| compound | symmetry | case | method | remark | electron work function [eV] | expt. |
|---|---|---|---|---|---|---|
| orthorhombic NiSi | #62 | (001) facet, 5.6 Å thin film | vdW-DF-C09 | - | 4.25 | NiSi (Pnma): work function = 4.84 eV |
| VCoNiSi6 | I4mm | (100) surface, 3.6 Å film | PBE | - | 4.56 | - |
| Hf4C3N | R-3m | (11-20) surface, 6.6 Å film | PBEsol | - | 3.38 | - |
| TaN | P-62m | (10-10) surface, 10.5 Å film | PBEsol | - | 3.89 | TaN (phase not stated): work function = 4.3 eV (film, approximate, gate metal) |
| PbSr | #63 | (010) facet, 6.2 Å thin film | r2SCAN | - | 2.17 | - |
| bulk Janus 3R-MoSSe | - | two-dimensional structure, layer count 4 | LDA | doubtful | 3.84 | - |
| Ca2N | R-3m | (11-20) surface, 8.9 Å film | PBEsol | - | 2.36 | Ca2N (R-3m): work function = 2.6 eV (photoemission) |
| anti-CdI2-type Ta2C | - | (10-10) facet, 5.4 Å thin film | rev-vdW-DF2 | - | 3.94 | - |